First-principles data

We ran HSE06 hybrid DFT on Mn2SnO6 (Pbcn) and found that its theoretical minimum vertical gap between the valence and conduction bands is 3.11 eV. We ran r2SCAN meta-GGA on tetragonal CsCu₂S₂ (I4/mmm, No. 139) and found that its volume per atom is 21.6 Å^3/atom. When orthorhombic Ir₃Ni₁₃ (Amm2, No. 38) is calculated with r2SCAN meta-GGA, the enthalpy of formation is 0.02 eV atom⁻¹. We ran r2SCAN+rVV10 on Y2AlO4I (Pbcm) and found that its compression modulus is 124 GPa. We ran r2SCAN+rVV10 on trigonal Pt₂S₃Tl (P3̄m1, No. 164) and found that its volume per atom is 21.3 Å^3/atom. When a (010)-oriented surface of orthorhombic Br₄Cs₂Sr (Cmce, No. 64) is calculated with r2SCAN meta-GGA, the ionization potential (IP) is 6.38 eV. We ran r2SCAN+rVV10 on a (012)-oriented surface of orthorhombic Br₄Ge₂Se₄Si (P222₁, No. 17) and found that its surface energy γ is 0.10 J m-2. We ran HSE06+D3 on AgInTe2 (I-42d) and found that its enthalpy of formation is -0.30 eV atom⁻¹. In the lab, it shows a formation enthalpy of -115.1 kJ/mol (powder, 298 K, solid-state EMF at 420-489 K). We ran r2SCAN meta-GGA on As2O5 (Pnma) and found that its net magnetization is 0.00 μB per atom. We ran r2SCAN+rVV10 on the point defect V_Te (q = 0) in tetragonal Ba₂BiNaTe (P4/nmm, No. 129) (tellurium-rich environment) and found that its ΔEf is 4.63 eV. When a (110)-oriented surface of cubic AlGa₃Ir₄ (Im3̄m, No. 229) is calculated with r2SCAN meta-GGA, the surface energy γ is 1.32 J m-2. When rhombohedral As₃Cs₈Ge₁₂Li₄Sb (R3, No. 146) is calculated with r2SCAN meta-GGA, the compression modulus is 19 GPa. When SrCdHf2O6 (P42/nmc) is calculated with HSE06 hybrid DFT, the theoretical minimum vertical gap between the valence and conduction bands is 4.79 eV. We ran r2SCAN meta-GGA on monoclinic Ga₃InO₆ (Cm, No. 8) and found that its enthalpy of formation is -2.00 eV atom⁻¹. We ran r2SCAN meta-GGA on tetragonal Cu₂NNi (P4/mmm, No. 123) and found that its mass per unit volume is 6.29 g/cc, its decomposition energy (negative if stable) is 274 meV per atom, its cohesive energy Ec is 4.04 eV atom⁻¹ and its DOS at EF is 0.37 per eV per atom. We ran HSE06 hybrid DFT on TlGa11As12 (P3m1) and found that its theoretical Eg is 1.01 eV.